Simulation summary

MACE-MPA-0+D3(BJ) (machine-learned potential) run on fergusonite YNbO4 (C2/c), -1.6% uniaxial strain along [100] finished: energy relative to the unstrained structure = 1.646 meV atom⁻¹, uniaxial stress (tension positive) = -2.692 GPa
PBE run on Ca2SiCO6 (R32) (remark: doubtful) finished: directionally averaged hole effective mass (harmonic mean) = 4.629 m_0
LDA run on TaRe (Cmmm), -0.5% uniaxial strain along [010] finished: DOS near E_F (about ±0.2 eV) = 0.519 states/eV per atom, mean magnitude of the group velocity on the Fermi surface = 7.160 10⁵ m/s, energy relative to the unstrained structure = 0.440 meV atom⁻¹, uniaxial stress (tension positive) = -1.825 GPa
r2SCAN run on cubic silver(I) selenide (Pn-3m, cubic) finished: mean atomic volume = 30.0 Å³ per atom [lab value: Ag2Se (P212121): volume 19.86 Å³/atom (290 K, diffraction)]